| compound | symmetry | case | expt. | functional | remark | result |
|---|---|---|---|---|---|---|
| Ti2MoWAg6Al6 | Fmmm | +1.2% uniaxial strain along [010] | - | r2SCAN | doubtful: it relaxed to a cell whose proportions differ from the given one's by over 8% | volume 16.1 Å³ per atom |
| Te<sub>2</sub>Se | P6<sub>3</sub>mc | - | - | r2SCAN+D3(BJ) | - | volume 30.3 Å³ per atom |
| C<sub>5</sub>H<sub>12</sub>N<sub>2</sub>S | P2<sub>1</sub>/c | at 2 GPa | - | r2SCAN+D3(BJ) | doubtful: two programs disagree under rVV10 | lattice constant a 8.658 Å; change in volume -11.63 % |
| CoCu<sub>6</sub>Al<sub>7</sub> | P2/m | -0.75% biaxial strain in the (001) plane | - | r2SCAN+rVV10 | doubtful: the k-mesh, or the interpolation on it, may be too coarse | density of states within about 0.4 eV of the Fermi level 0.232 states/eV per atom |
| Ru<sub>3</sub>Si | Fm-3m | - | - | r2SCAN+rVV10 | - | volume 13.4 Å³ per atom |
| wolframite-type NiMoO<sub>4</sub> | P2/c | - | NiMoO4 (C2/m): ordered moment = 1.62 μB (for Ni, 1.5 K, neutron powder diffraction) | r2SCAN | - | largest spin moment on one atom 1.638 μB |
| ZrSi<sub>4</sub>C<sub>5</sub> | P3m1 | - | - | HSE12 | - | computed band gap 1.88 eV |
| K<sub>2</sub>BaIrO<sub>5</sub> | Immm | at 4 GPa | - | r2SCAN-L | - | density of states within about 0.2 eV of the Fermi level 0.695 states/eV per atom |
| ordered Mg<sub>0.5</sub>Cd<sub>0.25</sub>Hg<sub>0.25</sub>Te | I-4 | +1.5% biaxial strain in the (001) plane | - | r2SCAN | - | computed smallest direct gap 1.492 eV |
| MgCuAs | I4<sub>1</sub>md | - | - | r2SCAN-L | doubtful: it includes the strain energy of another functional's geometry | formation energy -0.21 eV per atom |
| β-SnS | Cmcm | +3% biaxial strain in the (001) plane | unstrained SnS (Pnma): volume = 24.19 Å³/atom (diffraction) | r2SCAN | - | volume 25.8 Å³ per atom |
| W<sub>3</sub>Ti<sub>2</sub>Si<sub>2</sub>C<sub>7</sub> | R3m | - | - | PET-OMat-S (machine-learned potential) | - | elastic constant C44 27.40 GPa; Poisson's ratio (Hill average) 0.380; longitudinal speed of sound in a polycrystal 5.885 km/s; transverse speed of sound in a polycrystal 2.589 km/s; elastic Debye temperature 376.7 K |
| Fe3PtPd4 | Pmmm | - | - | PET-OMat-S (machine-learned potential) | without LO-TO splitting | highest zone-center phonon 244 cm⁻¹ |
| ZrTi<sub>6</sub>Sn<sub>4</sub> | R-3m | - | - | PBEsol | - | formation energy -0.47 eV per atom |
| In<sub>2</sub>AlP<sub>3</sub> | Imm2 | - | - | AM05 | - | electron effective mass 0.11 electron masses |
| CaB<sub>2</sub>S<sub>4</sub> | I4/m | - | - | rVV10 | doubtful: it includes the strain energy of another functional's geometry | formation energy -0.99 eV per atom |